First-principles data

* NbW2CN2 (P-6m2, no. 187): LDA electronic density of states near the Fermi level (within about 0.4 eV) 0.266 states/eV per atom
* CoFe (C2/m), (100) surface, 8.5 Å film: MEAM (force field) surface energy per unit area 2.4 J/m2
* ZrVP (Pnma), (001) surface, 15.6 Å film: LDA electronic density of states near the Fermi level (within about 0.2 eV) 0.671 states/eV per atom
* Sn2AsPCl2 (Pm), sheet, 2 layers: SCAN (remark: doubtful) valence band maximum below the vacuum level 4.7 eV
* IrPtO4 (Pmmm): PBE density ρ 11.22 g/cm^3, nearest-neighbor distance averaged over all atoms 1.991 Å, unit-cell edge length a 3.213 Å, cell length b 6.440 Å, lattice parameter c 6.457 Å, avg. distance from Ir to its 6 NNs 2.009 Å
* zinc-blende InP (F-43m), Hg substituting for In, 1 in 16: LDA computed largest energy gap near the Fermi level 0.489 eV, computed HOMO-LUMO gap 0.000 eV; vs lab value: undoped InP (sphalerite, F-43m): band gap 1.35 eV (at Γ)
* TaAsO5 (Pnma, no. 62), neutral O vacancy defect (Vac_O) (site 4 of 4), supercell size: 28 atoms, reference: pure elements: PBE (remark: doubtful) defect formation enthalpy ΔHf 2.0 eV
* HfTaC2 (P4/mmm), N substituting for C (next to 2 Hf and 4 Ta), 6.25% N: PBEsol electronic density of states near the Fermi level (within about 0.4 eV) 0.244 states/eV per atom
* SbBr3 (R-3), sheet, 4 layers: r2SCAN+D4 computed band gap Eg 2.9 eV
* AlPO4 (001) surface (P2_1, no. 4), 9.0 Å thick film: r2SCAN valence band maximum below the vacuum level 8.2 eV
* YSc4N5 (R-3m), neutral Sc vacancy (site 2 of 2), 30-atom cell: PBEsol (remark: doubtful: the moment doesn't fit the electron count, so bands are partly filled on this k-mesh) total magnetic moment per cell 1.603 Bohr magnetons, maximum spin magnetic moment on a single atom 0.152 Bohr magnetons
* PbSnSeTe (11-20) surface (R3m, no. 160), 4.4 Å thick film: PBE computed minimum direct band gap 1.213 eV
* ordered Ga0.5Al0.5P (P1, no. 1), neutral Ga vacancy defect (Vac_Ga) (site 2 of 2), 32-atom supercell: LDA (remark: doubtful: the moment doesn't fit the electron count, so bands are partly filled on this k-mesh) total magnetic moment per cell 0.896 Bohr magnetons, maximum spin magnetic moment on a single atom 0.132 Bohr magnetons
* Fe (Fm-3m, no. 225): PBE (remark: doubtful) atomic volume 10 A^3/atom; vs lab value: Fe (Im-3m): volume 11.84 Å³/atom (diffraction)
* WMoTeS3 (P3m1, no. 156): rVV10 atomic volume 20 A^3/atom
* GeSi3C3Sn (R3m, no. 160): PBEsol electronic density of states near the Fermi level (within about 0.2 eV) 0.130 states/eV per atom, GH 57.19 GPa, E_Hill 150.9 GPa, second-order elastic constant C11 234.1 GPa, second-order elastic constant C12 69.15 GPa, second-order elastic constant C13 86.14 GPa